Relaxed structures from a DFT study of In on Si's site in Si2ON2 (Cmc21)

They can include metastable forms and reference structures, such as a clean host or a free molecule. Learned potentials proposed many of the starting structures, and made any amorphous part.

A periodic cell (InN32O16Si31, charge -3), relaxed in r2SCAN with forces of up to 0.11 eV/Å left:
80
Lattice="8.8846 -5.5009 0 -8.8846 -5.5009 0 0 -5.5009 -9.712" pbc="T T T"
Si -1.554 -10.21 -9.688
Si -2.809 -7.433 -9.701
O -4.534 -12.412 -9.553
Si 7.354 -10.095 -9.562
O 4.506 -12.569 -9.535
O 0.031 -9.898 -9.458
N 6.12 -8.936 -9.079
N 2.583 -14.371 -8.966
N -1.957 -11.727 -8.959
N 2.024 -11.665 -9.011
N 6.966 -11.721 -8.964
N -2.472 -8.964 -8.958
N 2.562 -8.933 -9.027
N 1.744 -6.296 -8.968
O 7.861 -9.856 -7.822
Si -1.512 -11.87 -7.297
Si 1.672 -11.817 -7.337
Si 6.199 -9.179 -7.322
Si -5.96 -9.088 -7.348
Si -2.808 -9.072 -7.27
Si 2.955 -9.024 -7.346
Si 1.523 -6.325 -7.32
Si -1.54 -6.111 -7.269
O 0.087 -12.104 -7.124
O 4.514 -9.175 -7.08
O -4.387 -9.415 -7.031
O -0.017 -6.588 -6.851
N 2.565 -13.07 -6.572
N -6.89 -10.319 -6.568
N 2.05 -10.306 -6.591
N 2.473 -7.556 -6.566
N -2.312 -13.154 -6.507
N -1.911 -10.365 -6.536
N -2.4 -7.596 -6.536
N 6.399 -10.552 -6.225
Si -1.523 -10.185 -4.864
Si 1.654 -10.166 -4.918
Si -5.984 -7.454 -4.908
Si -2.816 -7.435 -4.888
Si 2.915 -7.405 -4.928
Si 6.086 -7.449 -4.876
Si 1.535 -4.687 -4.927
Si -1.677 -4.743 -4.804
O 0.066 -9.849 -4.685
O 4.501 -7.066 -4.714
O -0.062 -4.406 -4.741
O -4.411 -7.182 -4.607
N 1.96 -11.714 -4.213
N 2.602 -8.921 -4.183
N -1.913 -11.687 -4.1
N -6.444 -8.941 -4.146
N -2.439 -8.95 -4.098
N 1.959 -6.185 -4.136
N 6.431 -8.918 -4.035
N -1.919 -6.244 -4.014
Si 2.915 -9.089 -2.488
Si -7.292 -6.302 -2.525
Si 1.603 -6.339 -2.457
Si 2.847 -3.561 -2.477
Si -2.862 -9.108 -2.423
Si -1.554 -6.374 -2.377
Si 7.32 -6.301 -2.408
Si -2.821 -3.577 -2.389
O 0.018 -12.142 -2.252
O -4.464 -9.392 -2.284
O 4.49 -9.385 -2.174
O 0.035 -6.688 -2.15
N 1.957 -10.307 -1.921
N -6.414 -7.564 -1.733
N -2.531 -7.576 -1.673
N 2.554 -7.561 -1.723
N 6.458 -7.59 -1.653
N 1.936 -4.813 -1.716
N -1.998 -10.344 -1.645
N -1.909 -4.843 -1.648
In 0.943 -9.933 -0.098
Si -2.994 -7.413 -0.018
Si 2.942 -7.436 -0.033
Si 1.619 -4.665 -0.028
Si 2.777 -1.85 -0.034

A periodic cell (InN64O32Si63, charge -3), relaxed in r2SCAN with forces of up to 0.15 eV/Å left:
160
Lattice="-8.8846 0 9.712 8.8846 0 9.712 -8.8846 11.0019 0" pbc="T T T"
N -6.349 7.54 0.745
O -1.053 1.143 1.898
Si -2.705 1.822 2.397
Si -1.565 4.643 2.425
Si -6.032 7.447 2.429
Si -7.37 10.179 2.433
Si -10.447 10.396 2.453
O -4.46 7.116 2.725
O -8.92 9.902 2.859
N 1.955 0.688 3.193
N -2.369 3.361 3.21
N -6.963 6.199 3.178
N -6.412 8.937 3.204
N -2.493 0.459 3.512
Si 1.493 0.83 4.83
Si -2.834 3.544 4.846
Si -5.981 3.6 4.82
Si -11.733 9.105 4.835
Si -1.703 0.768 4.942
Si -7.317 6.337 4.856
Si -1.585 6.318 4.863
Si -6.041 9.097 4.861
Si -2.877 9.088 4.883
O -0.095 1.114 5.023
O -4.407 3.945 5.031
O -8.89 6.644 5.117
O -4.458 9.408 5.115
N -6.318 2.093 5.561
N 2.404 2.08 5.618
N -6.921 4.83 5.605
N -1.945 4.815 5.625
N -6.398 7.58 5.617
N -2.51 7.563 5.618
N -6.983 10.332 5.625
N -2.487 2.095 5.708
N -10.832 10.269 5.739
Si -6.013 1.921 7.262
Si -2.869 1.936 7.349
Si 2.825 1.936 7.275
Si -7.308 4.675 7.278
Si -1.584 4.675 7.296
Si 1.557 4.697 7.278
Si -11.769 7.431 7.295
Si -6.026 7.433 7.285
Si -2.878 7.425 7.296
Si -7.333 10.185 7.299
Si -1.59 10.202 7.325
Si -10.468 10.152 7.376
O 4.398 1.627 7.477
O -8.892 4.359 7.512
O -0.01 4.366 7.531
O -4.456 7.088 7.527
O -4.437 1.639 7.578
O -8.888 9.841 7.628
N -6.966 0.696 7.817
N 1.907 0.699 8.048
N 2.454 3.444 8.03
N -6.373 3.453 8.031
N -6.971 6.203 8.03
N 1.93 6.197 8.036
N -6.385 8.948 8.034
N -2.513 8.923 8.042
N -1.952 0.679 8.103
N -2.469 3.438 8.09
N -10.846 6.187 8.053
N -1.957 6.179 8.051
N -11.402 8.914 8.105
Si 1.564 0.849 9.726
In -7.948 1.06 9.657
Si -5.984 3.592 9.72
Si -2.858 3.6 9.748
Si 2.828 3.617 9.7
Si 5.909 3.602 9.689
Si -10.491 6.322 9.73
Si -7.334 6.344 9.707
Si -1.579 6.339 9.726
Si 1.562 6.348 9.714
Si -14.984 9.122 9.732
Si -6.021 9.092 9.709
Si -2.868 9.078 9.725
Si -1.59 0.829 9.767
Si -11.814 9.078 9.76
Si 7.338 0.908 9.873
O -4.413 3.996 9.939
O 4.364 4.097 9.891
O -0.009 6.7 9.945
O -0.012 1.152 10.009
O -8.912 6.657 9.963
O -13.379 9.425 9.978
O -4.455 9.384 9.951
N 6.11 2.081 10.342
N 2.497 2.098 10.45
N -2.515 2.08 10.509
N -6.328 2.162 10.51
N -10.864 4.808 10.471
N -1.908 4.822 10.493
N 1.855 4.819 10.457
N -6.917 4.859 10.455
N -2.525 7.549 10.465
N -11.42 7.562 10.5
N -6.411 7.587 10.457
N -15.971 10.217 10.505
N -10.855 10.315 10.509
N -6.943 10.336 10.463
N -1.97 10.289 10.465
Si -6.022 1.934 12.132
Si 2.926 1.964 12.124
Si -7.28 4.686 12.126
Si 1.542 4.688 12.14
Si -5.995 7.433 12.121
Si -7.29 10.201 12.144
Si -2.888 1.925 12.182
Si -1.585 4.682 12.173
Si -11.772 7.412 12.174
Si -2.843 7.465 12.155
Si -10.453 10.175 12.174
O 4.484 1.785 12.34
O -8.858 4.41 12.342
O -0.019 4.349 12.436
O -4.429 7.102 12.365
O -8.869 9.871 12.391
O -4.446 1.604 12.455
N -1.94 0.686 12.92
N 1.98 0.712 12.875
N -2.516 3.441 12.923
N -6.384 3.454 12.919
N 2.479 3.466 12.875
N -10.851 6.156 12.905
N -6.924 6.201 12.888
N -1.955 6.185 12.912
N -11.374 8.925 12.923
N -6.363 8.941 12.866
N -2.437 8.928 12.901
Si -6 9.075 14.543
Si -1.555 0.834 14.598
Si 1.611 0.842 14.562
Si -6.044 3.575 14.582
Si -2.884 3.573 14.601
Si -7.313 6.342 14.555
Si -1.587 6.345 14.581
O 0.025 1.17 14.79
O -8.892 6.661 14.79
O -4.436 9.381 14.819
O -4.465 3.871 14.857
N -6.969 10.286 15.244
N -2.488 2.07 15.346
N -6.953 4.838 15.323
N -1.959 4.83 15.329
N -6.389 7.572 15.315
N -2.503 7.578 15.342
N -10.831 10.324 15.338
Si -7.321 10.192 16.943
Si -2.884 1.905 17.033
Si -1.592 4.676 17.003
Si -6.028 7.449 16.999
O -4.458 7.1 17.238
O -8.898 9.832 17.202
N -2.549 3.462 17.729
N -6.406 8.946 17.742
N -2.005 0.67 17.785

A periodic cell (InN32O16Si31, charge -3), relaxed in HSE06 with forces of up to 0.24 eV/Å left:
80
Lattice="8.8846 -5.5009 0 -8.8846 -5.5009 0 0 -5.5009 -9.712" pbc="T T T"
Si -1.555 -10.21 -9.689
Si -2.813 -7.434 -9.703
O -4.53 -12.421 -9.559
Si 7.356 -10.095 -9.561
O 4.502 -12.574 -9.543
O 0.029 -9.904 -9.464
N 6.124 -8.937 -9.081
N 2.57 -14.365 -8.961
N -1.958 -11.725 -8.958
N 2.023 -11.663 -9.006
N 6.958 -11.719 -8.966
N -2.473 -8.965 -8.958
N 2.559 -8.932 -9.024
N 1.758 -6.294 -8.964
O 7.855 -9.864 -7.827
Si -1.514 -11.869 -7.296
Si 1.67 -11.815 -7.333
Si 6.202 -9.179 -7.326
Si -5.962 -9.085 -7.345
Si -2.809 -9.07 -7.27
Si 2.956 -9.026 -7.344
Si 1.528 -6.327 -7.317
Si -1.536 -6.112 -7.276
O 0.085 -12.095 -7.127
O 4.515 -9.178 -7.086
O -4.389 -9.406 -7.036
O -0.013 -6.585 -6.857
N 2.558 -13.071 -6.568
N -6.888 -10.319 -6.566
N 2.05 -10.305 -6.585
N 2.476 -7.559 -6.561
N -2.31 -13.156 -6.506
N -1.917 -10.365 -6.534
N -2.394 -7.595 -6.537
N 6.407 -10.553 -6.227
Si -1.526 -10.184 -4.865
Si 1.652 -10.165 -4.913
Si -5.985 -7.452 -4.907
Si -2.817 -7.435 -4.891
Si 2.917 -7.403 -4.925
Si 6.086 -7.449 -4.877
Si 1.539 -4.686 -4.924
Si -1.672 -4.742 -4.802
O 0.064 -9.856 -4.69
O 4.502 -7.072 -4.715
O -0.057 -4.413 -4.74
O -4.411 -7.188 -4.614
N 1.964 -11.711 -4.21
N 2.595 -8.916 -4.181
N -1.916 -11.686 -4.101
N -6.449 -8.935 -4.141
N -2.437 -8.946 -4.099
N 1.964 -6.181 -4.131
N 6.437 -8.915 -4.034
N -1.924 -6.241 -4.015
Si 2.912 -9.089 -2.488
Si -7.294 -6.304 -2.525
Si 1.603 -6.338 -2.454
Si 2.847 -3.56 -2.473
Si -2.861 -9.11 -2.425
Si -1.555 -6.374 -2.378
Si 7.319 -6.299 -2.409
Si -2.822 -3.577 -2.389
O 0.016 -12.137 -2.258
O -4.464 -9.385 -2.286
O 4.488 -9.378 -2.181
O 0.034 -6.681 -2.157
N 1.958 -10.309 -1.921
N -6.418 -7.565 -1.729
N -2.524 -7.581 -1.672
N 2.548 -7.564 -1.72
N 6.463 -7.592 -1.653
N 1.938 -4.814 -1.713
N -2.001 -10.345 -1.642
N -1.914 -4.846 -1.648
In 0.963 -9.95 -0.097
Si -2.99 -7.414 -0.018
Si 2.937 -7.434 -0.03
Si 1.618 -4.665 -0.026
Si 2.782 -1.853 -0.032

A periodic cell (InN32O16Si31, charge -3), relaxed in DD-RSH-CAM with forces of up to 0.30 eV/Å left:
80
Lattice="8.8846 -5.5009 0 -8.8846 -5.5009 0 0 -5.5009 -9.712" pbc="T T T"
Si -1.557 -10.212 -9.691
Si -2.813 -7.443 -9.705
O 4.498 -12.646 -9.586
O -4.53 -12.479 -9.601
Si 7.343 -10.105 -9.556
O 0.032 -9.957 -9.509
N -2.737 -14.421 -9.075
N -1.987 -11.711 -8.951
N 2.053 -11.657 -8.989
N 6.918 -11.714 -8.955
N 2.531 -8.933 -9.005
N 2.531 -14.349 -8.934
N -2.44 -8.956 -8.947
N 1.81 -6.287 -8.941
O 7.834 -9.904 -7.848
Si -1.524 -11.855 -7.299
Si 1.663 -11.809 -7.327
Si 6.205 -9.173 -7.329
Si -5.972 -9.073 -7.334
Si -2.81 -9.053 -7.268
Si 2.961 -9.029 -7.335
Si 1.543 -6.328 -7.307
Si -1.533 -6.091 -7.279
O 0.075 -12.032 -7.158
O -4.393 -9.337 -7.064
O 4.521 -9.16 -7.113
O -0.006 -6.553 -6.902
N 2.076 -10.314 -6.569
N -2.291 -13.155 -6.504
N 2.51 -13.079 -6.547
N -1.951 -10.366 -6.525
N -6.862 -10.329 -6.545
N -2.376 -7.591 -6.524
N 2.464 -7.572 -6.545
N 6.418 -10.533 -6.223
Si -1.532 -10.194 -4.865
Si 1.649 -10.179 -4.908
Si -5.991 -7.462 -4.9
Si 6.09 -7.461 -4.878
Si -2.819 -7.444 -4.889
Si 2.917 -7.42 -4.916
Si 1.545 -4.698 -4.913
Si -1.667 -4.748 -4.798
O 0.06 -9.925 -4.716
O -4.415 -7.245 -4.654
O 4.503 -7.147 -4.733
O -0.051 -4.479 -4.746
N 1.998 -11.707 -4.19
N 2.551 -8.913 -4.163
N -1.949 -11.683 -4.096
N -6.472 -8.933 -4.124
N -2.409 -8.942 -4.091
N 2.001 -6.179 -4.117
N 6.475 -8.911 -4.028
N -1.966 -6.232 -4.007
Si 2.908 -9.08 -2.483
Si -7.288 -6.297 -2.518
Si 2.848 -3.554 -2.466
Si -2.856 -9.096 -2.424
Si -1.56 -6.358 -2.382
Si 1.606 -6.331 -2.45
Si 7.316 -6.287 -2.411
Si -2.816 -3.562 -2.393
O 0.016 -12.065 -2.291
O -4.459 -9.311 -2.31
O 4.49 -9.303 -2.227
O 0.03 -6.608 -2.201
N 2.004 -10.323 -1.898
N -6.46 -7.579 -1.712
N -2.487 -7.582 -1.663
N 2.502 -7.577 -1.7
N 1.982 -4.825 -1.697
N -2.03 -10.347 -1.642
N 6.498 -7.594 -1.645
N -1.951 -4.846 -1.639
In 0.97 -9.978 -0.091
Si -2.984 -7.415 -0.024
Si 2.927 -7.445 -0.022
Si 1.623 -4.676 -0.02
Si 2.784 -1.869 -0.027
